Crystal  Space group  Theory  Result  observed
SrMg3SiN4  I41/a  r²SCAN  cell length a 11.519 Å; lattice parameter c 13.543 Å  a = 11.495, c = 13.512 Å (293 K, diffraction)
lacunar spinel GaNb₄S₈  -  GGA-PBE  spin contribution to the Nb magnetic moment 0.00 μ_B  -
CdCl2-type NiI2  R-3m  r²SCAN  heat of formation -0.34 eV/atom  formation enthalpy = -96.65 kJ/mol, or -0.3339 eV/atom (298 K)
cubic Ce1 Sn3  #221  BLYP  cell length a 4.873 Å  a = 4.711 Å (cubic)
rock salt NaBr  #225  rev-vdW-DF2  atomic volume 26.4 A^3/atom  volume = 26.65 Å³/atom (305 K, diffraction)
Heusler Co₂MnSi  -  r²SCAN+rVV10  spin contribution to the Co magnetic moment 1.09 μ_B; spin contribution to the Mn magnetic moment 3.06 μ_B  ordered moment = 0.75 μB (Heusler, for Co), ordered moment = 3.6 μB (L21, for Mn)
monoclinic Bi2 Cd1 S4  #12  optB86b-vdW  heat of formation -0.49 eV/atom  -
B2 CsI  -  revPBE  heat of formation -1.51 eV/atom  formation enthalpy = -337 kJ/mol (298 K)
RuB2-type OsB₂  -  PBE+D3  isotropic shear modulus 182 GPa; E_iso 460 GPa; ν_iso 0.266; elastic stiffness constant C11 569 GPa; elastic stiffness constant C12 186 GPa; elastic stiffness constant C13 128 GPa  Young's modulus = 410 GPa
monoclinic Ba1 Ga2 Ge2 O8  #14  r²SCAN0  heat of formation -2.26 eV/atom  -
BiCu₃O₂(SeO₃)₂Cl francisite  -  DFT-LDA  heat of formation -1.01 eV/atom  -
minium (Pb₃O₄)  -  r²SCANh  computed smallest valence-to-conduction band separation at the same k-point 2.24 eV  -
orthorhombic B2 Mg3 O6  #58  BLYP  ε_∞ 2.83  -
L12 LuPd₃  -  PET-OMATPES (a learned potential that was trained on r²SCAN), at its own relaxed structure and not DFT's  atomic volume 16.5 A^3/atom  volume = 16.43 Å³/atom (diffraction)
Na5Al3F14  P4/mnc  revPBE+D3  heat of formation -3.20 eV/atom  formation enthalpy = -7580 kJ/mol (298 K, thermochemical tables)
wurtzite BeO  -  GGA-PBE  elastic stiffness constant C33 462 GPa; elastic stiffness constant C44 137 GPa; elastic stiffness constant C66 156 GPa  C33 = 491.6 GPa (single crystal, 300 K), C44 = 147.7 GPa (wurtzite, single crystal, 298 K, adiabatic), C66 = 167 GPa (from X-ray data)